Computed values

Formula  Symmetry  Case  expt.  Functional  Volume [Å³ per atom]
β-mercury sulfide  -  -  volume 25.05 Å³/atom (diffraction)  PET-OMat-S (machine-learned potential)  27.0
NiMoP₂  P6₃/mmc, no. 194  uniaxial strain ε = +2.4% along [0001]  -  MACE-MPA-0 (machine-learned potential)  13.4
RhAuPb₄  I422, no. 97  -  -  DFT-PBE  24.8
Ge₂HfTiO₆  Amm2, no. 38  -  -  DFT-PBEsol  12.9
antifluorite potassium selenide  Fm-3m, no. 225  ε_biax = +1.5% in the (001) plane  unstrained K2Se (Fm-3m): volume 37.69 Å³/atom (diffraction)  DFT (r2SCAN)  38.5
MoSb  Pm-3m, no. 221  -  -  revPBE  19.0
NaLaZr2O6  I-42m  -  -  SevenNet-l3i5 (machine-learned potential)  14.0
Cs₂MnTe₂  Ibam, no. 72  -  volume 43.20 Å³/atom (diffraction)  DFT (r2SCAN)  44.8
ordered AlP₀.₆₂₅As₀.₃₇₅  Pm, no. 6  -  -  DFT-PBE  21.8
Pt₃Zn₅  Pmm2, no. 25  ε_biax = +1.5% in the (001) plane  -  MACE-MPA-0 (machine-learned potential)  15.0
MnP-type nickel monosilicide  Pnma, no. 62  ε_biax = +1% in the (001) plane  unstrained NiSi (Pnma): volume 12.15 Å³/atom (diffraction)  PET-OMat-S (machine-learned potential)  12.2
Sc4AlN5  I4/mmm  at 7.5 GPa  -  DFT (r2SCAN)  10.5
Mn₂Zn₂Nb₂O₉  P-3c1, no. 165  -  Mn2Zn2Nb2O9 (P3c1): volume 11.46 Å³/atom (diffraction)  PBE+U  11.9
B2 TiCu  -  -  TiCu (P4/mmm): volume 14.08 Å³/atom (diffraction)  DFT (LDA)  13.6
In₄AlAs₂Sb₃  R3m, no. 160  -  -  DFT (LDA)  30.4
LaAgO₂  R-3m, no. 166  -  -  MACE-MPA-0 (machine-learned potential)  20.0
InVO4  Cmmm  -  InVO4 (Cmcm): volume 13.53 Å³/atom (diffraction)  PET-OMat-S (machine-learned potential)  11.8
K2SrGeI6  P4/mmm  at 1.5 GPa  -  DFT-PBE  44.4
GeSi3  P3m1  -1% biaxial strain in the (10-10) plane  -  DFT (LDA)  20.0
Cu2Al3  P-3m1  -1.6% biaxial strain in the (0001) plane  -  DFT-PBEsol  14.2
NaCl-type barium telluride  -  uniaxial strain ε = +1.2% along [001]  unstrained BaTe (Fm-3m): volume 42.62 Å³/atom (diffraction)  MACE-MPA-0 (machine-learned potential)  44.8
ScYAl2O6  I-42m  -  -  DFT-PBEsol  9.7
Sr₂TiSnO₆  Fm-3m, no. 225  -  -  MACE-MPA-0 (machine-learned potential)  13.0
Ti₂PtNiGe₂  P-4m2, no. 115  -  -  DFT-PBE  16.5